Computed values

Q: What does DFT-PBEsol give for intermetallic CuMg (Pm-3m, no. 221)?
A: The calculated energy gap is 0.00 eV.

Task: estimate the DFT (r2SCAN) result for the tantalum niobium carbide TaNbC2 (R-3m, no. 166) (at 6 GPa).
Answer: calculated energy gap 0.00 eV

Task: estimate the PBE+D3(BJ) result for CLi2Mg2O (R3m, no. 160) (at 6 GPa).
Answer: calculated energy gap 0.00 eV

When Al0.25Ga0.75N (alloy, amorphous) is measured, the optical gap is 4.1 eV (film, from transmission cutoff near 300 nm, UV-visible transmission).
Task: estimate the GW (G₀W₀@PBE) result for Ga3AlN4 (P3m1).
Answer: calculated energy gap 3.61 eV

Task: estimate the PBE0@PBE result for a sheet of WMoS3Se (-0.8% uniaxial strain in its plane, at right angles to a shortest lattice vector).
Answer: calculated energy gap 2.91 eV

Q: What does GLLB-SC give for a sheet of WMoSe4 (+0.75% uniaxial strain along a shortest lattice vector) (remark: doubtful: the k-points may have missed a band edge, or a crossing of bands)?
A: The calculated energy gap is 2.13 eV.

Task: estimate the DFT-PBEsol result for Cd2GeLi4PbS8 (Pm, no. 6) (at 0.5 GPa).
Answer: calculated energy gap 1.37 eV

Measurements on SnSe2 (1T layered hexagonal (trigonal), P-3m1) find a band gap of 1.0 eV (optical absorption).
Task: estimate the PBE0@PBE result for the tin selenide SnSe2 (I-42d, no. 122).
Answer: calculated energy gap 2.75 eV

Q: What does HSE06@PBE give for SiSn (P3m1, no. 156)?
A: The calculated energy gap is 0.61 eV.

Task: estimate the DFT-PBE result for Si2CGe (Pm) (-1.5% biaxial strain in the (001) plane).
Answer: calculated energy gap 0.00 eV

Q: What does HSE06@PBE give for O3SiZn (Cm, no. 8)?
A: The calculated energy gap is 2.72 eV.

When unstrained ZrTiO4 (alloy, Pbcn) is measured, the band gap is 3.65 eV (diffuse reflectance at room temperature).
Q: What does rev-vdW-DF2 give for ZrTiO4 (Cmmm) (+0.75% uniaxial strain along [001])?
A: The calculated energy gap is 1.99 eV.

Task: estimate the vdW-DF-C09 result for the niobium nitride Nb3N5 (Cmcm, no. 63) ([100] axis strained uniaxially by +2.4%).
Answer: calculated energy gap 0.58 eV

Task: estimate the PBE0@PBE result for GaBNAs (P-6m2).
Answer: calculated energy gap 1.62 eV

Q: What does DFT-PBE give for the zirconium titanium silicide Zr3TiSi4 (Pm, no. 6)?
A: The calculated energy gap is 0.00 eV.

In the lab, Ba0.5Sr0.5TiO3 (alloy, Pm-3m) shows an optical gap of 3.2 eV (film, spin-coated at 8000 rpm on Si(100), annealed 850 C, reflectance Tauc plot).
Task: estimate the hybrid DFT (HSE06) result for BaSrTi2O6 (Pm).
Answer: calculated energy gap 3.41 eV

Q: What does DFT (LDA) give for GePb2S3 (P-3m1, no. 164)?
A: The calculated energy gap is 0.00 eV.

Task: estimate the hybrid DFT (HSE06) result for N4OSSi4 (Cm, no. 8).
Answer: calculated energy gap 5.99 eV

Q: What does HSE06@PBE give for the tungsten molybdenum oxide WMoO6 (P4cc, no. 103) ((001) in-plane biaxial strain of +0.5%)?
A: The calculated energy gap is 2.42 eV.

Task: estimate the PBE0 result for the magnesium aluminum nitride Mg3Al2N4 (C2/c, no. 15) (+3% strain along [001], no Poisson relaxation).
Answer: calculated energy gap 4.37 eV

Task: estimate the HSE06@PBE result for Ga8Te3Se3S2 (Cm) (+1.5% uniaxial strain along [010]).
Answer: calculated energy gap 1.14 eV

As measured, O3SrTi (Pm-3m) at ambient pressure has a band gap of 3.2 eV (bulk).
Task: estimate the GW (G₀W₀@PBE) result for cubic O3SrTi (at 5 GPa).
Answer: calculated energy gap 3.38 eV

Q: What does DFT-PBEsol give for the cesium barium iodide CsBaI3 (Pm-3m, no. 221) (with the lattice vectors of CsPbI3)?
A: The calculated energy gap is 3.65 eV.

Q: What does AM05 give for intermetallic Ta4Co7Cu (C2/m, no. 12) ((100) in-plane biaxial strain of +0.5%)?
A: The calculated energy gap is 0.00 eV.